Computed values

BiSeI (bismuth selenide iodide) (Pnma); r2SCAN0; calculated direct band gap: 3.12 eV [experiment: BiSeI (Pnma): smallest direct gap 1.39 eV (film, room-temperature photoluminescence peak)]
tetragonal barium metatitanate (P4mm); B3LYP; calculated direct band gap: 4.29 eV [experiment: smallest direct gap 3.05 eV (298 K, optical absorption)]
Cs₂Hg₃S₄ (Ibam), on the r2SCAN+rVV10 structure; evGW0; calculated direct band gap: 3.47 eV [experiment: band gap 2.81 eV (direct)]
tetragonal barium molybdate(VI); HSE06; calculated direct band gap: 5.73 eV [experiment: optical gap 4.47 eV (scheelite, powder, ball-milled 30 min at 850 rpm, crystallite size 27 nm, UV-Vis absorption)]
minium (trilead tetraoxide), on the r2SCAN structure; HISS; calculated direct band gap: 2.56 eV
matlockite-type bismuth(III) oxyiodide; HSE06, corrected for spin-orbit coupling; calculated direct band gap: 2.06 eV [experiment: smallest direct gap 1.94 eV (298 K, optical absorption)]
K₂ReH₉ (potassium enneahydridorhenate) (P-62m), on the r2SCAN structure; HISS; calculated direct band gap: 7.06 eV
P₂Se₅ (diphosphorus pentaselenide) (P2₁/c), on the r2SCAN+rVV10 structure; DD-r2SCANH with spin-orbit coupling; calculated direct band gap: 2.19 eV
uvarovite (Ca₃Cr₂O₁₂Si₃); BEEF-vdW; calculated direct band gap: 2.36 eV
phenacite-type lithium orthomolybdate; LDA; calculated direct band gap: 4.44 eV
CaTa4O11 (P6322); revPBE+D3; calculated direct band gap: 3.75 eV [experiment: band gap 4.5 eV (optical transmission)]
CdCsSe₃Sm (Cmcm), on the r2SCAN+rVV10 structure; r2SCAN0 (remark: 4f levels left out); calculated direct band gap: 4.01 eV [experiment: band gap 2.47 eV (single crystal, (010) face)]
Ag2In2GeSe6 (Cc); HSEsol; calculated direct band gap: 1.30 eV [experiment: optical gap 1.59 eV (single crystal, 200 K)]
Pd₃P₂S₈ (palladium thiophosphate) (P-3m1); B3LYP; calculated direct band gap: 3.06 eV
CuP₂ (copper diphosphide) (P2₁/c); rVV10; calculated direct band gap: 0.85 eV
alpha-tungsten(VI) chloride; r2SCAN0; calculated direct band gap: 3.75 eV
rhombohedral cesium trichlorogermanate (R3m); r2SCANh; calculated direct band gap: 3.01 eV
rock-salt calcium monotelluride, on the r2SCAN+rVV10 structure; r2SCANh; calculated direct band gap: 3.61 eV
K₂PdSe₁₀ (Pbam), on the r2SCAN+rVV10 structure; PBE0; calculated direct band gap: 2.30 eV
orthorhombic barium diiodide; revPBE; calculated direct band gap: 3.82 eV
KY(TeO3)2 (Pnma), on the r2SCAN structure; DD-r2SCANH with spin-orbit coupling; calculated direct band gap: 5.54 eV
alpha-gallium(III) fluoride; r²SCAN; calculated direct band gap: 6.12 eV [experiment: band gap 9.6 eV (rhombohedral)]
geikielite (magnesium titanium trioxide); rVV10; calculated direct band gap: 3.50 eV [experiment: band gap 3.7 eV (geikielite)]
stibnite (diantimony trisulfide); AM05; calculated direct band gap: 1.32 eV [experiment: smallest direct gap 1.72 eV (single crystal, optical absorption)]